GGA-PBE run on ordered Ge0.5Si2.5N4 in No. 6, -0.75% isotropic strain within the (001) plane finished: maximum first-shell bond length around nitrogen = 1.843 Å, strain perpendicular to the (001) plane = 0.539 %
HSE03 run on δ-AlHO2 in No. 31 finished: theoretical smallest direct gap = 7.601 eV
vdW-DF-cx run on As2Pd in No. 139, under biaxial strain of +2.4% in the (001) plane, other dimensions fixed (remark: without LO-TO splitting) finished: highest optical phonon frequency at Γ = 142 cm⁻¹
PET-OMat-S (machine-learned potential) run on Co3Fe2Pt in No. 65, -2% isotropic strain within the (001) plane finished: ΔE vs. the undeformed cell = 1.879 meV per atom, average in-plane stress (tensile positive) = -0.697 GPa
GGA-PBE run on ordered Sn0.1Si0.4Ge0.5 in No. 44, +3% shear deformation between [001] and [100] finished: mean nearest-neighbor separation = 2.439 Å, minimum distance from Si to its nearest neighbors = 2.419 Å, maximum first-shell bond length around silicon = 2.473 Å
GGA-PBEsol run on Bh CoPt in P-6m2, at 4 GPa finished: a-axis length = 2.667 Å, lattice parameter c = 4.179 Å, theoretical density = 16.39 g/cm³, mean nearest-neighbor separation = 2.595 Å, smallest separation between any platinum atom and another atom = 2.595 Å; vs experiment: CoPt (P4/mmm) at ambient pressure: density 15.5 g/cm³ (equiatomic permanent-magnet alloy)
LDA run on NbO2 in No. 194 finished: electronic density of states near the Fermi level (within about 0.2 eV) = 0.750 states/eV per atom
r²SCAN run on YH3 in Fm-3m, -1.2% biaxial strain in the (001) plane finished: theoretical band-gap energy = 0.00 eV; vs experiment: unstrained YH3 (hexagonal, P-3c1): band gap 2.6 eV
rev-vdW-DF2 run on BaSrRu2O6 in Imm2 finished: magnetic moment per atom = 0.34 Bohr magnetons per atom
GFN1-xTB (tight binding) run on As2B5P3 in No. 160, [0001] axis strained uniaxially by +1.5% finished: theoretical band-gap energy = 1.70 eV
r²SCAN run on Nb3Sn in No. 194 finished: electronic density of states near the Fermi level (within about 0.2 eV) = 1.107 states/eV per atom
PET-MAD-S 1.6+D3(BJ) (machine-learned potential) run on CGeSi2 in No. 122, -1% isotropic strain within the (001) plane finished: wavenumber of the lowest-lying optical phonon at the Brillouin zone centre (negative if imaginary) = 163.7 cm⁻¹
PET-OMat-S+D3(BJ) (machine-learned potential) run on sinoite (N2OSi2), uniaxially strained by +2% along [001], zero transverse strain finished: ΔE vs. the undeformed cell = 4.458 meV per atom, uniaxial normal stress (compression negative) = 6.035 GPa
revPBE run on GeTa in No. 194 finished: electronic density of states near the Fermi level (within about 0.2 eV) = 0.481 states/eV per atom
r2SCAN+D3(BJ)-ATM run on Ti in Im-3m finished: atomic volume = 16.9 Å³ per atom; vs experiment: volume 17.68 Å³/atom (298 K, diffraction)
rev-vdW-DF2 run on MnPS3 in No. 12, uniaxially strained by +2.25% along [010], zero transverse strain finished: maximum spin magnetic moment on a single atom = 4.175 Bohr magnetons, ΔE vs. the undeformed cell = 2.737 meV per atom, uniaxial normal stress (compression negative) = 2.112 GPa; vs experiment: unstrained MnPS3 (C2/m): ordered moment 4.43 μB (for Mn, by neutron diffraction)
GGA-PBE run on GeNi6SiSn in No. 174, cell parameters taken from Pt6SnGeSi finished: mean nearest-neighbor separation = 2.466 Å, average distance from the Ni site to the atoms in its nearest-neighbour shell = 2.809 Å
WC run on delta-AuSn finished: total density of states (TDOS) at EF = 0.332 states/eV per atom, Fermi velocity averaged over the Fermi surface = 11.69 10⁵ m/s
GGA-PBE run on CsKFe4As4 in Cmmm, -0.75% uniaxial strain along [100] finished: electronic density of states near the Fermi level (within about 0.2 eV) = 0.802 states/eV per atom, spin polarization near EF = -65.12 %, maximum spin magnetic moment on a single atom = 0.940 Bohr magnetons, ΔE vs. the undeformed cell = 0.317 meV per atom, uniaxial normal stress (compression negative) = -0.579 GPa
vdW-DF-cx run on ordered Ba0.5Sr0.5Zr0.5Ti0.5O3 in No. 25, [001] axis strained uniaxially by -2.4% finished: theoretical band-gap energy = 2.26 eV
r²SCAN run on CK2SSn2 in No. 156 finished: electronic density of states near the Fermi level (within about 0.2 eV) = 0.668 states/eV per atom
EAM (force field) run on Fe2Ni3Pt3 in No. 99 finished: atomic volume = 12.2 Å³ per atom
GGA-PBEsol run on beta-brass (CuZn) finished: atomic volume = 12.2 Å³ per atom; vs experiment: volume 12.77 Å³/atom (diffraction)
HSE06 run on ordered KAgSe0.5Te0.5 in No. 99 finished: theoretical smallest direct gap = 1.253 eV
GW (G₀W₀@PBE) run on fluorite TiO2 in Fm-3m finished: theoretical smallest direct gap = 2.883 eV; vs experiment: TiO2 (anatase, I41/amd): smallest direct gap 3.5 eV
r²SCAN run on PbCdTe2 in R-3m finished: atomic volume = 31.4 Å³ per atom
GGA-PBE run on ordered W0.5Mo0.5Se2, atomically thin sheet, biaxial in-plane strain ε = +2% finished: mean nearest-neighbor separation = 2.556 Å, vertical distance between the top and bottom atoms = 3.303 Å, minimum distance from Mo to its nearest neighbors = 2.557 Å, maximum first-shell bond length around molybdenum = 2.563 Å
PET-MAD-S 1.6 (machine-learned potential) run on AgCuIn4 in No. 97, [001] axis strained uniaxially by +2% (remark: without LO-TO splitting) finished: highest optical phonon frequency at Γ = 162 cm⁻¹
PET-OMat-S+D3(BJ) (machine-learned potential) run on WSSe in P-3m1, -1.2% biaxial strain in the (0001) plane finished: atomic volume = 18.5 Å³ per atom
GGA-PBE run on CrF12K4Pt in No. 166 finished: theoretical density = 3.487 g/cm³, mean nearest-neighbor separation = 2.142 Å, a-axis length = 5.961 Å, Cr-site bond length averaged over the 6 nearest neighbours = 1.844 Å
SevenNet-0 (machine-learned potential) run on O6Pb2SnZr in No. 107 (remark: without LO-TO splitting) finished: highest optical phonon frequency at Γ = 746 cm⁻¹
PET-OMat-S (machine-learned potential) run on IrRu in No. 187 finished: atomic volume = 14.1 Å³ per atom